Simulation summary

Compound, Symmetry, Case, Theory, Polycrystalline Poisson's ratio ν (Hill average), Longitudinal wave velocity of the polycrystalline aggregate [km s⁻¹], Shear sound speed (polycrystalline) [km s⁻¹], Debye temperature derived from elastic moduli [K], measured
NbFeSb, F-43m, -, PBEsol, 0.295, 5.843, 3.149, 406.9, "Debye temperature 375 K (polycrystal, calorimetric, C/T vs T² fit below 11 K)"
antifluorite Na₂O, -, pressurized to 7.5 GPa, PBE, 0.287, 6.917, 3.778, 534.1, -